Computed values

RhW7S16 [Amm2], no spin by HSE06+D3 => calculated bandgap energy 0.00 eV
hexagonal LiN2 [P6_3/mmc] by hybrid DFT (HSE06) => calculated bandgap energy 0.00 eV
tetragonal S4TeZn5 [I-4m2] by DD-r²SCANH with spin-orbit coupling => calculated bandgap energy 2.47 eV
monoclinic Cd3K2P4Sn [Cm] by hybrid DFT (HSE06) => calculated bandgap energy 0.17 eV
Sr3B6O11F2 [P21] by an optimally tuned hybrid with spin-orbit coupling => calculated bandgap energy 9.20 eV
rhombohedral TiS2 (titanium disulfide) [R-3m] by QSGW => calculated bandgap energy 0.67 eV; vs expt.: TiS2 (P-3m1): band gap 0.3 eV (give or take 0.1, an indirect gap, at an unstated temperature, by angle-resolved photoemission, on a nearly stoichiometric sample)
chalcopyrite-type zinc silicon phosphide by r²SCAN+rVV10 => calculated bandgap energy 1.49 eV; vs expt.: band gap 2.13 eV (77 K, pseudodirect or indirect, weak, E perpendicular to c, possibly defect-related, absorption)
scheelite gadolinium vanadate by hybrid DFT (HSE06) => calculated bandgap energy 4.46 eV
Be16Si16BiAs15P16 [P1] by r²SCANh => calculated bandgap energy 1.64 eV
wurtzite ZnSe [P63mc] by r²SCANh => calculated bandgap energy 2.52 eV; vs expt.: band gap 2.8 eV (wurtzite)
monoclinic CuSeTeY [P2_1/c] by DD-r²SCANH with spin-orbit coupling => calculated bandgap energy 1.08 eV
triclinic La12Se28Sn5 [P1] by hybrid DFT (HSE06) => calculated bandgap energy 1.49 eV
Mg3NiO4 [I4/mmm] by r²SCAN+U => calculated bandgap energy 4.09 eV
Y2Si2O7 [P21/m] by hybrid DFT (HSE06) => calculated bandgap energy 7.07 eV
cubic F6HfV [Fm-3m] by DFT (r2SCAN) => calculated bandgap energy 2.46 eV
CaWO4 [P2/c] by hybrid DFT (HSE06) => calculated bandgap energy 4.97 eV
triclinic O32Si8SrZn15 [P1] by r²SCANh => calculated bandgap energy 4.37 eV
trigonal Al2Ge2Sr [P-3m1] by DFT (r2SCAN) => calculated bandgap energy 0.00 eV
monoclinic Ag8Cd4S15Si4Te [Cm] by r²SCANh => calculated bandgap energy 1.63 eV
Ti3MoIr2 [P-3m1] by DFT (r2SCAN) => calculated bandgap energy 0.00 eV
orthorhombic Sr2CeO4 (distrontium cerate) [Pbam] by hybrid DFT (HSE06) => calculated bandgap energy 4.19 eV
monoclinic Na2P4SnZn3 [Cm] by hybrid DFT (HSE06) => calculated bandgap energy 0.98 eV
orthorhombic AlHg2LiTe4 [Pmn2_1] by hybrid DFT (HSE06) => calculated bandgap energy 1.58 eV
monoclinic B2BeNa2O5 [C2/c] by DD-RSH-CAM => calculated bandgap energy 9.78 eV
LiCuGa2Se4 [I-4] by hybrid DFT (HSE06) => calculated bandgap energy 2.11 eV
CaMg15C8 [F-43m] by r²SCANh => calculated bandgap energy 1.68 eV
orthorhombic HgRb2Se2 [Ibam] by G0W0 with spin-orbit coupling => calculated bandgap energy 2.71 eV
monoclinic GaLaTe2 [P2_1/m] by DFT (r2SCAN) => calculated bandgap energy 1.31 eV
tetragonal Co2HoSi2 [I4/mmm] by DFT (r2SCAN) (remark: 4f levels left out) => calculated bandgap energy 0.00 eV
tetragonal Co5Fe4 [I4/mmm] by DFT (r2SCAN) => calculated bandgap energy 0.00 eV
triclinic MoO16Zr7 [P1] by hybrid DFT (HSE06) => calculated bandgap energy 2.95 eV
HgIn2Se4 [I-4] by hybrid DFT (HSE06) => calculated bandgap energy 1.45 eV; vs expt.: band gap 1.58 eV (experimental column of Table 2)